Benchmark for post-perovskite CaPtO3

### Grüneisen parameter at 300 K
| source | value | notes |
|---|---|---|
| PBEsol, quasi-harmonic to first order | 1.34 | calculated |
| PET-OMAD-S (machine-learned potential) | 1.332 | calculated |
| r2SCAN, quasi-harmonic to first order | 1.32 | calculated |
| PBEsol | 1.336 | calculated |
| r2SCAN | 1.311 | calculated |
| expt. | 1.16 | 291 K, expansion and compression by neutron powder diffraction |

### Volume
| source | value | notes |
|---|---|---|
| PBE | 11.77 Å³/atom | calculated |
| revPBE | 12.06 Å³/atom | calculated |
| AM05 | 11.33 Å³/atom | calculated |
| PET-OMAD-S (machine-learned potential) | 11.29 Å³/atom | calculated |
| HSEsol | 11.04 Å³/atom | calculated |
| BLYP | 12.23 Å³/atom | calculated |
| r2SCAN+rVV10 | 11.3 Å³/atom | calculated |
| vdW-DF2 | 12.46 Å³/atom | calculated |
| BEEF-vdW | 11.97 Å³/atom | calculated |
| vdW-DF3-opt2 | 11.45 Å³/atom | calculated |
| r2SCAN | 11.42 Å³/atom | calculated |
| HSE06 | 11.35 Å³/atom | calculated |
| MACE-MPA-0 (machine-learned potential) | 11.79 Å³/atom | calculated |
| optB88-vdW | 11.62 Å³/atom | calculated |
| expt. | 11.40 Å³/atom | diffraction |